Within hybrid DFT (HSE06), a Rh substitutional on Ag in chalcopyrite AgAlS2 (I-42d, tetragonal) (1 in every 10 substituted) (remark: doubtful) is found to have a computed maximum bandgap in the neighbourhood of the Fermi energy of 1.852 eV. In experiments on undoped AgAlS2 (I-42d), the band gap is 3.13 eV (single crystal, room-temperature gap). A P substitutional on O (site 3 of 5) in monoclinic Sc2O3 (1 in every 27 substituted) was studied in hybrid DFT (HSE06), where its computed maximum bandgap in the neighbourhood of the Fermi energy equals 1.435 eV, its computed HOMO-LUMO energy gap ΔE_HL equals 1.388 eV, its total spin magnetic moment of the cell equals 1 μB and its highest spin magnetic moment among all atomic sites equals 0.426 μB. In experiments on undoped Sc2O3 (Ia-3), the band gap is 5.7 eV. Within hybrid DFT (HSE06), a neutral P vacancy (next to 2 Al and 2 In) in InAl2P2As (Cm) (36-atom cell) is found to have a computed maximum bandgap in the neighbourhood of the Fermi energy of 1.592 eV and a computed HOMO-LUMO energy gap ΔE_HL of 0.000 eV. Within DFT (r2SCAN), a Se substitutional on S (5-fold site) in orthorhombic BaLaAgS3 (Cmcm, orthorhombic) (1 in every 18 substituted) is found to have a computed maximum bandgap in the neighbourhood of the Fermi energy of 2.166 eV and a computed HOMO-LUMO energy gap ΔE_HL of 2.166 eV. A Ge substitutional on Ta in trirutile ZnTa2O6 (1 in every 8 substituted) was studied in hybrid DFT (HSE06), where its computed maximum bandgap in the neighbourhood of the Fermi energy equals 4.329 eV and its computed HOMO-LUMO energy gap ΔE_HL equals 0.000 eV. Measurements on undoped ZnTa2O6 (Pbcn) find a band gap of 4.36 eV. A La substitutional on Np in fluorite NpO2 (1 in every 8 substituted) was studied in hybrid DFT (HSE06), where its computed maximum bandgap in the neighbourhood of the Fermi energy equals 2.196 eV, its computed HOMO-LUMO energy gap ΔE_HL equals 0.000 eV, its total spin magnetic moment of the cell equals 20 μB and its highest spin magnetic moment among all atomic sites equals 2.916 μB. Experimentally, NpO2 (Fm-3m) has an optical gap of 2.85 eV (give or take 0.1, at room temperature, by optical absorption, on an epitaxial film). A neutral Se monovacancy (site 4 of 4) in monoclinic Zr5S2Se8 (C2/m, monoclinic) (30 atoms/cell) was studied in HSE06+D3(BJ) (remark: doubtful: the moment doesn't fit the electron count, so bands are partly filled on this k-mesh), where its computed maximum bandgap in the neighbourhood of the Fermi energy equals 0.660 eV, its computed HOMO-LUMO energy gap ΔE_HL equals 0.000 eV, its total spin magnetic moment of the cell equals 1 μB and its highest spin magnetic moment among all atomic sites equals 0.312 μB. Sn substituting for B in Be2H4BNO3F2 (R3) (1 in 4) was studied in HSE06+D3, where its computed maximum bandgap in the neighbourhood of the Fermi energy equals 3.733 eV, its computed HOMO-LUMO energy gap ΔE_HL equals 2.093 eV and its total spin magnetic moment of the cell equals 1 μB. In the lab, undoped Be2H4BNO3F2 (R32) shows an optical gap of 8.12 eV (UV absorption edge). GeSi4 (I-4m2) was studied in hybrid DFT (HSE06), where its computed maximum bandgap in the neighbourhood of the Fermi energy equals 1.059 eV and its computed HOMO-LUMO energy gap ΔE_HL equals 1.059 eV. Experiment gives Si0.8Ge0.2 (alloy, amorphous) an optical gap of 1.62 eV (film, hydrogenated (a-Si1-xGex:H), glow discharge). Na substituting for Sc in scheelite-type ScVO4 (I41/a) (1 in 4) was studied in hybrid DFT (HSE06), where its computed maximum bandgap in the neighbourhood of the Fermi energy equals 1.579 eV, its computed HOMO-LUMO energy gap ΔE_HL equals 1.483 eV, its total spin magnetic moment of the cell equals 2 μB and its highest spin magnetic moment among all atomic sites equals 0.617 μB. As measured, undoped ScVO4 (I41/amd) has an optical gap of 3.49 eV (77 K, lowest band of the luminescence excitation spectrum). A neutral O vacancy (site 3 of 4) in SnGe3O8 (P2/m) (48-atom cell) was studied in DFT (PBEsol), where its computed maximum bandgap in the neighbourhood of the Fermi energy equals 0.928 eV and its computed HOMO-LUMO energy gap ΔE_HL equals 0.928 eV. A neutral O monovacancy (4-fold site) in monoclinic Bi2InO4F (C2/m, monoclinic) (24 atoms/cell) was studied in PBEsol0+SOC, where its computed maximum bandgap in the neighbourhood of the Fermi energy equals 2.470 eV and its computed HOMO-LUMO energy gap ΔE_HL equals 2.470 eV. Within LC-ωPBE, a Pb substitutional on Na in rhombohedral NaBS2 (R-3c, rhombohedral) (with 8.33% lead) (remark: doubtful) is found to have a computed maximum bandgap in the neighbourhood of the Fermi energy of 4.216 eV and a computed HOMO-LUMO energy gap ΔE_HL of 4.216 eV. Within hybrid DFT (HSE06), an Y substitutional on Mg in orthorhombic Mg2PN3 (Cmc2_1, orthorhombic) (1 in every 16 substituted) is found to have a computed maximum bandgap in the neighbourhood of the Fermi energy of 3.798 eV, a computed HOMO-LUMO energy gap ΔE_HL of 0.753 eV and a total spin magnetic moment of the cell of 1 μB. Measurements on undoped Mg2PN3 (Cmc21) find a band gap of 5.3 eV (powder, N K-edge X-ray emission and absorption spectroscopy). Within hybrid DFT (HSE06), a Cl substitutional on Te (site 6 of 8) in monoclinic Cd3Zn5Te8 (Cm, monoclinic) (1 in every 24 substituted) is found to have a computed maximum bandgap in the neighbourhood of the Fermi energy of 1.213 eV and a computed HOMO-LUMO energy gap ΔE_HL of 0.000 eV. Within DFT (r2SCAN), a Te substitutional on Se in tetragonal Bi2O2Se (I4/mmm, tetragonal) (with 20% tellurium) is found to have a computed maximum bandgap in the neighbourhood of the Fermi energy of 0.687 eV and a computed HOMO-LUMO energy gap ΔE_HL of 0.687 eV. rhombohedral Li18Th9As17Se (R3m, rhombohedral) was studied in hybrid DFT (HSE06), where its computed maximum bandgap in the neighbourhood of the Fermi energy equals 1.446 eV and its computed HOMO-LUMO energy gap ΔE_HL equals 0.000 eV. Within DFT (r2SCAN), a Ge substitutional on Al (next to 4 As) in triclinic Ga5Al2P3As4 (P1, triclinic) (1 in every 4 substituted) is found to have a computed maximum bandgap in the neighbourhood of the Fermi energy of 1.191 eV and a computed HOMO-LUMO energy gap ΔE_HL of 0.000 eV. A Pb substitutional on Cu (site 2 of 2) in rhombohedral Cu2SnCl6 (R3, rhombohedral) (1 in every 8 substituted) was studied in DD-r²SCANH, where its computed maximum bandgap in the neighbourhood of the Fermi energy equals 1.922 eV, its total spin magnetic moment of the cell equals 1 μB and its highest spin magnetic moment among all atomic sites equals 0.306 μB. Within DFT (r2SCAN), an In substitutional on Zn (site 2 of 2) in tetragonal BeZn4S5 (I-4m2, tetragonal) (1 in every 20 substituted) is found to have a computed maximum bandgap in the neighbourhood of the Fermi energy of 2.276 eV and a computed HOMO-LUMO energy gap ΔE_HL of 0.185 eV. An As substitutional on N in pyrite-type GeN2 (with 12.5% arsenic) was studied in MS0, where its computed maximum bandgap in the neighbourhood of the Fermi energy equals 1.205 eV and its computed HOMO-LUMO energy gap ΔE_HL equals 1.205 eV. Bi substituting for Se in Mg2SeTe (R3m) (1 in 16) was studied in GW (G₀W₀@r²SCAN) (remark: doubtful), where its computed maximum bandgap in the neighbourhood of the Fermi energy equals 1.640 eV. Within r²SCAN+rVV10, a Co substitutional on Te in gamma-TeO2 (1 in every 8 substituted) (remark: doubtful) is found to have a computed maximum bandgap in the neighbourhood of the Fermi energy of 1.167 eV. Experiment gives undoped TeO2 (P41212) an optical gap of 3.5 eV. Within hybrid DFT (HSE06), Ge3Si (P3m1) is found to have a computed maximum bandgap in the neighbourhood of the Fermi energy of 0.701 eV and a computed HOMO-LUMO energy gap ΔE_HL of 0.701 eV.